Calculated properties

Crystal	Symmetry	measured	Theory	Bulk elastic modulus [GPa]
goslarite (ZnSO4·7H2O)	-	-	r2SCAN+rVV10	29
α-Ta	-	bulk modulus = 193 GPa	PBE+D3	207
fluorite ThO2	-	bulk modulus = 193 GPa (fluorite)	PET-MAD, Reuss's bound at 300 K, on a structure that the potential relaxed and DFT didn't	163
AlB2-type VB2	P6/mmm	bulk modulus = 322 GPa	HSE06+D3	336
hexagonal ReB4	P63/mmc	-	DFT-HSE06	336
gamma-TiAl	P4/mmm	TiAl (γ, P4/mmm): bulk modulus = 111 GPa	PBEsol, Reuss's bound at 300 K, on the crystal relaxed again in that	116
cubic Hf3N4	I-43d	bulk modulus = 227 GPa (powder, compression measurements)	vdW-DF-cx	260
orthorhombic perovskite SmScO3	-	-	revPBE	151